Computed values

rhombohedral Ba9W7O27 (R-3m, rhombohedral) | DFT (r2SCAN) | formation energy -2.80 eV/atom
monoclinic NbSbO4 (C2/c, monoclinic) | DFT (r2SCAN) | net magnetic moment 0.00 μB/atom
Ba3AuO4 (Cmmm) | r²SCAN+rVV10 (remark: with spin-orbit coupling) | energy above competing phases 62 meV/atom
rhombohedral Hg3Sc2S6 (R-3, rhombohedral) | r²SCAN+rVV10 | formation energy -0.96 eV/atom
monoclinic Ag7Hg(AsO4)(SO4)Te2 (P21, monoclinic) | G₀W₀@r²SCAN (with r²SCAN's spin-orbit coupling added) | theoretical least direct gap by G0W0 with spin-orbit coupling 1.18 eV | theoretical excess of the least direct gap over the band gap by G0W0 with spin-orbit coupling 0.08 eV
rhombohedral Na2Hf5N6 (R-3m, rhombohedral) | DFT (r2SCAN) | density 9.73 g/cm³ | energy above competing phases 44 meV/atom | cohesive energy 6.43 eV/atom | states at Fermi level 0.23 per eV per atom
tetragonal La3Ni2B2N3 (I4/mmm, tetragonal) | r²SCAN+rVV10 | net magnetic moment 0.00 μB/atom
tetragonal Rb4K4Hg3CdTe4 (1 1 1) surface (P4mm, tetragonal) | r²SCAN+rVV10 | surface energy 0.28 J/m2
orthorhombic Zr3In (Cmcm, orthorhombic) | DFT (r2SCAN) | volume 23.4 Å³/atom; vs experiment: Zr3In (Pm-3m): volume = 22.18 Å³/atom (diffraction)
ZrAuIn (F-43m), neutral Au vacancy | DFT (r2SCAN) | change of the net moment by a vacancy 0.00 μB
NaZnF3 (Pnma) | hybrid DFT (HSE06) | net magnetic moment 0.00 μB/atom
orthorhombic Li2MgO2 (Ibca, orthorhombic) | DFT (r2SCAN) | net magnetic moment 0.00 μB/atom
rhombohedral Pb3Ta2SeS3 (R3m, rhombohedral) | vdW-DF3-opt2 | volume 23.3 Å³/atom
monoclinic Ca3Y2GeS4 (4 0 -1) surface (C2/m, monoclinic) | DFT (r2SCAN) | surface energy 0.68 J/m2
trigonal Ca2HgSn3As2Se2 (P-3m1, trigonal) | r²SCAN+rVV10 | formation energy -0.81 eV/atom
orthorhombic Cu2ReBr6 (Pnn2, orthorhombic) | r²SCAN+rVV10 | shear modulus 10 GPa | Young's modulus 27 GPa